tetragonal Rh2MnSb
functional: r2SCAN
remark: the crystal is unstable
reaction energy for releasing solid Mn: 0.62 eV per Mn atom

GdBO3 (space group C2/c)
functional: r2SCAN
volume per atom: 11.3 Å3/atom
measured: volume 11.34 Å³/atom (293 K, diffraction)